DFT results

Within PET-OMat-S+D3(BJ) (machine-learned potential), NaNbS3 (R3m, #160) is found to have a volume of 23 Å³/atom. A nanosheet of hexagonal graphite (C) (2 monolayers) was studied in r²SCAN+rVV10 (remark: doubtful), where its work function equals 4.3 eV. In the lab, C (graphene, P63/mmc) shows a work function of 4.39 eV (monolayer, threshold X-PEEM). ordered NiSi0.5Ge0.5 (Pmc2_1, #26) was studied in DFT-PBEsol, where its lattice constant a equals 3.368 Å, its lattice constant b equals 5.661 Å, its lattice constant c equals 5.235 Å, its density equals 7.257 g/cm³, its mean distance to the nearest neighbour equals 2.293 Å and its shortest distance between two atoms equals 2.269 Å. Within PBE0@PBE, a neutral Se vacancy (site 2 of 3) in a sheet of As2Se3 (30-atom cell) (remark: doubtful) is found to have an ionization energy of 5.4 eV. Within PBE+D3(BJ), a nanosheet of MoSSe (P3m1, #156) (1-layer) is found to have a formation energy of -0.7 eV/atom. A nanosheet of CrPt3Se8 (P2/m, #10) (1-layer) was studied in rev-vdW-DF2, where its net magnetic moment equals 0.2 μB/atom. A neutral Al vacancy (next to 4 As) in Al3As2Sb (P3m1) (24-atom cell, from the pure elements) was studied in PET-OMAD-S (machine-learned potential), where its formation energy equals 3.4 eV. Within DFT-PBE, zinc on the aluminum site (site 3 of 5) in Al5As4GaSb2 (P1, #1) (1 of 10 replaced) is found to have a calculated widest gap near the Fermi level of 0.816 eV and a calculated gap between filled and empty levels of 0.000 eV. Within PBEsol+D3, a nanosheet of ordered In0.5Ga0.5S is found to have a mean electron effective mass of 0.21 m_e. The (110) surface of MoCrAl (I4mm) (10.8 Å film) was studied in DFT-PBE (remark: doubtful: it includes the strain energy of another functional's geometry), where its surface energy equals 2.2 J/m2. Within AM05, a neutral native tin interstitial in ordered Ge0.75Sn0.25 (P3m1, #156) (32 atoms per supercell) is found to have a density of states within about 0.4 eV of the Fermi level of 0.214 states/eV per atom. A sheet of NiPS3 (C2/m) (1 layer) was studied in DFT (r2SCAN) (remark: not the ground state), where its ionization energy equals 5.6 eV. In experiments on NiPS3 (C2/m), the ionisation energy is 6.2 eV (UV photoelectron spectroscopy).